Compound; Symmetry; Case; Method; Remark; Result; lab value
Al2In2AsSb3; C2; -; PET-OMat-S (machine-learned potential); -; "G_VRH 24.36 GPa; VRH-averaged elastic modulus E 62.00 GPa; ω_max(Γ) of the simulation cell 312.4 cm⁻¹; excess enthalpy over a mechanical mixture of I4̄2m In₄AsSb₃ and I4̄2m Al₄AsSb₃ 4.276 meV atom⁻¹; Poisson's ratio (Hill) 0.273; Vickers hardness HV from an empirical formula 3.678 GPa"; -
YInH6; R-3m; -; PET-MAD-S 1.6 (machine-learned potential); -; min. optical phonon freq. at Γ (imag. as negative) -375.5 cm⁻¹; -
LiZnSbO₄; No. 82; -; DFT (PBEsol); -; static dielectric constant κ 7.0; -
Fe₂GaB₂; No. 65; -; rMS-RPBEl; -; calculated E_gap 0.00 eV; -
Ga (gallium); No. 166; -; HSE06 hybrid DFT; without LO-TO splitting; highest-frequency Γ mode without LO–TO splitting 280 cm⁻¹; Ga (Cmce): highest zone-centre phonon = 246 cm⁻¹ (Raman scattering)
MgGa2SiN4; I-42m; +3% biaxial strain in the (001) plane, other dimensions held; r2SCAN0; -; calculated smallest direct gap 4.789 eV; -
gamma-magnesium orthosilicate; -; +3% uniaxial strain along [111]; GLLB-SC; -; calculated E_gap 8.44 eV; unstrained Mg2SiO4 (forsterite, Pnma): band gap = 7.8 eV
MnFe₃Au₂C₂; No. 6; -; DFT-LDA; -; net spin moment 0.94 μ_B/atom; -